First-principles data

fcc Nb
functional: WC
calculated energy gap: 0.0 eV
measured: Nb (phase not stated): band gap = 0 eV (a metal, no gap)

rock-salt CsF in Fm-3m, +1.5% biaxial strain in the (001) plane
functional: DFT (PBEsol)
volume: 27 A^3/atom
measured: unstrained CsF (Fm-3m): volume = 27.11 Å³/atom (diffraction)

GeSb2Te4, 2D sheet, biaxially strained in plane by +1.5%
functional: DFT (PBEsol)
remark: doubtful
IP: 5.2 eV

AlO6TaTi in P4_2nm
functional: DFT (PBE)
volume: 11 A^3/atom

MoGe in P213
functional: DFT (PBEsol)
N(E) within ~0.2 eV of EF: 0.725 states/eV per atom
melting temperature Tm: 1623 K

Mg2Si in Fm-3m
functional: DFT (PBEsol)
volume: 21 A^3/atom
measured: volume = 21.22 Å³/atom (diffraction)

Li4Mg in C2/m, -1.5% biaxial strain in the (001) plane
functional: MACE-MPA-0 (machine-learned potential)
volume: 20 A^3/atom

Ca2O6TeTi in C2/m
functional: DFT (PBE)
calculated direct band gap: 1.190 eV

Bi2InGaO6 in P-6m2
functional: DFT (PBE)
conduction-band effective mass: 0.39 mₑ

gray tin (Sn)
functional: DFT (PBEsol)
remark: doubtful
N(E) within ~0.2 eV of EF: 0.094 states/eV per atom

hexagonal Na3Sb in P63/mmc, +1.6% biaxial strain in the (0001) plane, other dimensions held
functional: RPBE
calculated direct band gap: 0.332 eV
measured: Na3Sb (hexagonal, P63/mmc): band gap = 1.1 eV (n-type photocathode)

Sr2HfTiO6 in Amm2, +1.5% shear strain between [001] and [100]
functional: WC
remark: doubtful
directionally averaged hole effective mass (harmonic mean): 1.357 mₑ